Computed values

At the r2SCAN level, tetragonal Sr2TiRuO6 in P4/mmm, tetragonal (P = 1.5 GPa) shows a length of lattice vector a of 3.912 Å, a lattice parameter c of 7.847 Å, a ρ_calc of 5.810 g/cc, a mean distance to the closest neighbouring atom of 2.109 Å, a shortest O–X distance (X in the first shell) of 1.935 Å and a longest O–X distance (X = first-shell neighbor) of 1.989 Å. According to r2SCAN, tetragonal V2H in I4_1/amd, tetragonal (under biaxial strain of -3% in the (001) plane) has a strain perpendicular to the (001) plane of 2.151 %. At the SevenNet-l3i5 (machine-learned potential) level, tetragonal AgAuMn2As2 in P-4m2, tetragonal shows a minimum optical phonon frequency ω_min at the Γ point (imaginary modes negative) of 18.17 1/cm. At the PBEsol level, monoclinic PbSi3C2Ge2 in Cm, monoclinic (under biaxial strain of +0.5% in the (001) plane) shows a density of states within about 0.2 eV of the Fermi energy of 0.252 states/eV per atom, a strain energy E_s of 0.449 meV atom⁻¹ and a half-trace of the in-plane stress tensor (compression negative) of 0.872 GPa. At the PET-OMat-S (machine-learned potential) level, tetragonal Ag2InSb in P4/mmm, tetragonal shows a stiffness matrix element C44 of 4.13 GPa, a Poisson's ratio from the Hill-averaged bulk and shear moduli of 0.444, a longitudinal sound speed in the polycrystalline material of 2.822 km/s, a v_t (polycrystal) of 0.899 km/s and a θ_D from the mean sound velocity of 108.5 K. At the PBEsol level, BaSrRu2O6 in P4/mmm (remark: doubtful) shows a largest atomic spin magnetic moment of 1.157 μB. According to PBE+U, tetragonal GdCo4As2 in P4_2/mnm, tetragonal has a largest atomic spin magnetic moment of 6.910 μB. According to PBEsol, orthorhombic PNbAs2I2 in Imm2, orthorhombic has a ρ_calc of 5.521 g/cc, a mean distance to the closest neighbouring atom of 2.539 Å, a length of lattice vector a of 7.333 Å, a b-axis lattice constant of 8.147 Å, a lattice parameter c of 10.62 Å and a mean bond length between the P site and its 3 nearest neighbours of 2.362 Å. According to PBEsol, Bi3TiAl2O9 in P4/mmm (at 8 GPa) has a ΔV/V of -3.755 %. According to r2SCAN, trigonal Hf2ZrO6 in P-3m1, trigonal (P = 5 GPa) has a length of lattice vector a of 3.552 Å, a lattice parameter c of 8.700 Å, a ρ_calc of 9.506 g/cc, a mean distance to the closest neighbouring atom of 2.165 Å, a shortest Zr–X distance (X in the first shell) of 2.182 Å and a longest Zr–X distance (X = first-shell neighbor) of 2.200 Å. Experimentally, ZrAl3 (tetragonal, I4/mmm) has a density of 4.1 g/cm³. According to PBE, D022 ZrAl3 has a ρ_calc of 4.041 g/cc, a mean distance to the closest neighbouring atom of 2.800 Å, a length of lattice vector a of 3.960 Å, a lattice parameter c of 9.025 Å and a mean bond length between the Zr site and its 12 nearest neighbours of 2.934 Å. According to LDA, Sn3Pb3C4Ge2 in P3m1 (at 4.5 GPa) has a density of states within about 0.4 eV of the Fermi energy of 0.192 states/eV per atom. According to PET-OMat-S (machine-learned potential), orthorhombic LaSi6 in Cmcm, orthorhombic has a Hill-averaged shear modulus G_H of 40.58 GPa, an aggregate Young's modulus Y (VRH) of 104.5 GPa, a Poisson's ratio from the Hill-averaged bulk and shear moduli of 0.287, a longitudinal sound speed in the polycrystalline material of 5.913 km/s, a v_t (polycrystal) of 3.229 km/s and a θ_D from the mean sound velocity of 403.7 K. At the PBE level, L11 NiCu in R-3m shows a density of states within about 0.2 eV of the Fermi energy of 0.845 states/eV per atom and a Fermi velocity averaged over the Fermi surface of 3.522 10⁵ m/s. As measured, GaN (F-43m) has a static permittivity of 9.4 (zincblende, 300 K). According to PBE, zinc-blende GaN in F-43m, cubic has a low-frequency dielectric constant of 11.1. At the LDA level, monoclinic Sc6C5N in C2/m, monoclinic shows a density of states within about 0.4 eV of the Fermi energy of 0.586 states/eV per atom. In experiments on unstrained ZnS (F-43m), the static permittivity is 8.9 (300 K, oscillator fit to infrared reflectivity). According to PBEsol, zinc-blende ZnS in F-43m, cubic (strained +0.75% in shear between [001] and [110]) has a low-frequency dielectric constant of 9.0. At the PBEsol level, tetragonal VRh2Sn in I4/mmm, tetragonal (under biaxial strain of +1% in the (001) plane) shows a net spin moment of 0.31 μB/atom. At the PBE level, Pd3Nb2Se8 in Pbam (-3.6% biaxial strain in the (010) plane, other dimensions held) (remark: doubtful: the gap is so narrow that the bands may be inverted) shows an average electron effective mass of 0.40 m_e. At the PBE+D3(BJ) level, trigonal ordered GaSe0.25S0.75 in P3m1, trigonal shows a V/N of 22.2 Å^3/atom. At the PET-OMAD-S (machine-learned potential) level, hexagonal Be5Zn in P6/mmm, hexagonal shows a B_0 of 105 GPa. According to LDA, rhombohedral AlH3 in R-3c, rhombohedral (-1% [0001] uniaxial strain) has a harmonic mean of the directional hole effective masses of 1.137 m_e, a strain energy E_s of 0.276 meV atom⁻¹ and an axial stress under uniaxial loading (tensile positive) of -1.150 GPa. At the PBEsol level, HfTi3N4 in P4/mmm shows a density of states within about 0.2 eV of the Fermi energy of 0.415 states/eV per atom. In the lab, V (Im-3m) at ambient pressure shows a volume of 13.94 Å³/atom (diffraction). According to WC, cubic V in Im-3m, cubic (P = 3 GPa) has a V/N of 12.8 Å^3/atom. At the MEAM (force field) level, orthorhombic CoAl in Imma, orthorhombic shows a V/N of 12.9 Å^3/atom. According to revPBE, a nanosheet of VS2 (ΔL/L_0 = +3% along the in-plane direction orthogonal to a shortest lattice vector, other dimensions clamped) has a density of states within about 0.2 eV of the Fermi energy of 0.874 states/eV per atom and a σ_2D (uniaxial, tensile positive) of 2.380 N/m. At the PBE level, tetragonal HfZr2NbO8 in I-4, tetragonal (-3% [001] uniaxial strain) shows an average Poisson strain of 0.331 %. At the PBE level, tetragonal Cr2MoO9 in P4/mmm, tetragonal shows a V/N of 12.6 Å^3/atom. At the PBE level, tetragonal Pb3ZrTi2O9 in P4/mmm, tetragonal shows a computed E_g of 1.60 eV. Experimentally, Ti3Ir (Pm-3n) has a volume of 15.71 Å³/atom (diffraction). At the PBEsol level, A15 Ti3Ir shows a V/N of 15.2 Å^3/atom. At the PW91 level, rhombohedral Au5Sb in R32, rhombohedral shows a density of states within about 0.2 eV of the Fermi energy of 0.290 states/eV per atom. At the PBEsol level, orthorhombic GaB4P5 in Imm2, orthorhombic (P = 0.5 GPa) shows a V/N of 12.9 Å^3/atom.